First-principles data

Compound & Space group & Functional & Result & expt. \\
\hline
UFe₄Al₈ & #139 & r²SCAN & volume 15 Å³ per atom & - \\
CrPaTcO₆ & #149 & r2SCAN+U & calculated band gap 2.0 eV & - \\
Pd₉In & #65 & GGA-PBE & E_f -0.2 eV/atom & Pd0.9In0.1 (alloy, Fm-3m): formation enthalpy = -22.61 kJ/mol (320 K, liquid-tin solution calorimetry) \\
Mg₃SbAs & #65 & r2SCAN+rVV10 & calculated band gap 0.9 eV & - \\